Computed values

1. strontium monoaluminate [P21, monoclinic], structure relaxed at the r²SCAN level: DD-RSH-CAM with spin-orbit coupling calculated least direct gap 8.38 eV [experimental value: band gap 6.5 eV]
2. hexagonal perovskite MgBa3Sb2O9: HSEsol calculated band gap 5.1 eV
3. AuIn2 [Fm-3m]: PBE isotropic shear modulus 18.2 GPa, isotropic Young's modulus 49.2 GPa, isotropic Poisson's ratio 0.349, elastic constant C11 76.7 GPa, elastic constant C12 43.4 GPa, elastic constant C13 43.4 GPa
4. Au2Sc [I4/mmm, tetragonal]: r2SCAN formation energy -0.9 eV/atom [experimental value: formation enthalpy -250.2 kJ/mol (high-temperature direct synthesis calorimetry)]
5. δ-diyttrium trisulfide [P21/m, monoclinic], structure relaxed at the r²SCAN level: r²SCAN with independent particles and HSE06's gap, where absorption reaches 1 per μm calculated optical gap 3.10 eV [experimental value: band gap 2.58 eV (monoclinic)]
6. In2Na2GeSe6 [Cc, monoclinic]: PBE0 lattice constant a 12.725 Å, lattice constant b 8.344 Å, lattice constant c 12.974 Å, cell angle β 108.35 degrees
7. anatase titanium(IV) oxide: r²SCAN0 calculated band gap 4.8 eV [experimental value: band gap 3.2 eV (anatase)]
8. filled skutterudite Fe4CeP12 [Im-3, cubic]: PET-OMat, Reuss's bound at 300 K, on a structure that the potential relaxed and DFT didn't bulk modulus 146 GPa [experimental value: bulk modulus 162 GPa (filled skutterudite, high-pressure X-ray diffraction)]
9. alpha-beryllium dihydride [Ibam, orthorhombic]: B3LYP calculated band gap 7.8 eV
10. mercury chromium selenide [Fd-3m, cubic]: LAK lattice constant a 11.008 Å [experimental value: a = 10.737 Å (cubic spinel, 300 K, X-ray diffraction)]
11. thorium(IV) oxide [Fm-3m, cubic]: r²SCANh formation energy -4.2 eV/atom [experimental value: formation enthalpy -1228 kJ/mol (298 K)]
12. BST 50/50 [Fm-3m, cubic]: revTPSS volume 12 Å³/atom
13. In2SrAs2 [P63/mmc, hexagonal]: r²SCAN+D4 elastic constant C33 97.1 GPa, elastic constant C44 31.2 GPa, elastic constant C66 35.0 GPa
14. brucite Mg(OH)2 [P-3m1]: r²SCAN+D3 lattice constant a 3.130 Å, lattice constant c 4.603 Å [experimental value: a = 3.147, c = 4.769 Å (brucite, 299 K, X-ray diffraction)]
15. alpha-hafnium metal: AM05 elastic constant C33 208 GPa, elastic constant C44 53.4 GPa, elastic constant C66 58.3 GPa [experimental value: C33 196.9 GPa (hcp, single crystal, 298 K, contains 4.1 mass% Zr), C44 55.7 GPa (single crystal, 300 K), C66 57.2 GPa (hcp, single crystal, 73 K, contains 4.1 mass% Zr)]
16. YGa2 [P6/mmm]: RPBE volume 22 Å³/atom [experimental value: volume 21.05 Å³/atom (diffraction)]